First-principles data

Calculations on La2Zn3Al (Cm) (on the lattice of Y2Zn3Al) with r2SCAN+SOC yield an electronic density of states near the Fermi level (within about 0.2 eV) of 0.603 states/eV per atom. Calculations on ordered AlAs$_{0.25}$P$_{0.75}$ (Pmm2) with PBEsol yield an ε(0) of 10.8. With PET-OMat-S+D3(BJ) (machine-learned potential), we obtain for ordered Cd$_{0.75}$Zn$_{0.25}$S$_{0.25}$Te$_{0.75}$ (R3m) ((11$\bar{2}$0) biaxial strain, ε = +1.5%) (remark: without LO-TO splitting) a top zone-centre optical mode of 261 cm^-1. Calculations on AuGeBi (P3m1) with PBEsol yield a D$_{calc}$ of 11.46 g cm⁻³, a mean NN distance of 2.681 Å, a unit-cell parameter a of 4.039 Å, a cell parameter along the c axis of 4.907 Å and a mean bond length between the Ge site and its 3 nearest neighbours of 2.577 Å. Calculations on HfZrSnN (P$\bar{6}$m2) with r2SCAN-L yield an electronic density of states near the Fermi level (within about 0.2 eV) of 0.419 states/eV per atom. Calculations on In4AlP2N3 (Imm2) with PBEsol yield a G$_{VRH}$ of 44.15 GPa, an E$_{Hill}$ of 116.3 GPa, a highest Gamma-point phonon wavenumber of the calculated cell of 535.6 cm^-1, an alloy formation enthalpy from the Imm2 parent compounds In$_4$AlP$_5$ and In$_4$AlN$_5$ of 143.7 meV/atom, a ν$_{VRH}$ of 0.317 and a H$_V$ (empirical estimate) of 6.667 GPa. With PBEsol, we obtain for cubic BaSi$_2$ (remark: without LO-TO splitting) a top zone-centre optical mode of 369 cm^-1. Experiment gives BaSi2 (orthorhombic, Pnma) a highest zone-centre phonon of 486 cm⁻¹ (film, Raman microscopy). Calculations on TiNi$_2$Si$_2$ (Fmmm) with AM05 yield a cell volume per atom of 12.6 Å3/atom. Calculations on ordered HgS$_{0.5}$Se$_{0.5}$ (P6$_3$mc) with PET-OMAD-S (machine-learned potential) yield an elastic modulus C$_{44}$ of 12.20 GPa, a ν$_{VRH}$ of 0.379, an isotropic aggregate V$_P$ of 3.022 km s⁻¹, a transverse acoustic velocity v$_T$ in polycrystalline form of 1.333 km s⁻¹ and an elastic Debye temperature θ$_D$ of 149.3 K. Calculations on Zr$_3$Pt (Pm$\bar{3}$n) with r2SCAN yield a D$_{calc}$ of 9.659 g cm⁻³, a mean NN distance of 2.801 Å, a unit-cell parameter a of 5.442 Å and a mean bond length between the Zr site and its 14 nearest neighbours of 3.162 Å. With LAK, we obtain for Zr$_2$CSb (P6$_3$/mmc) a cell volume per atom of 18.6 Å3/atom. Calculations on MgNbOsGa (F$\bar{4}$3m) with LDA yield a lowest zone-center optical phonon frequency (negative if imaginary) of 165.9 cm^-1. Calculations on Sc2InGaO6 (P-3m1) (at 6 GPa) with DD-r2SCANH yield a calculated E$_g$ (direct) of 4.994 eV. Calculations on Ta$_2$O$_5$ (Cmmm) ((100) biaxial strain, ε = +1.2%) with r2SCAN yield a cell volume per atom of 14.0 Å3/atom. Measurements on unstrained Ta2O5 (Pmmm) find a volume of 12.73 Å³/atom (diffraction). Calculations on La$_3$ZnIn$_2$ (P4/mmm) ((001) biaxial strain, ε = +1.5%) with PBEsol yield a lowest zone-center optical phonon frequency (negative if imaginary) of 61.02 cm^-1. With PET-MAD-S 1.6 (machine-learned potential), we obtain for ordered In$_3$AsSe$_{0.5}$S$_{1.5}$ (C2) a cell volume per atom of 23.0 Å3/atom.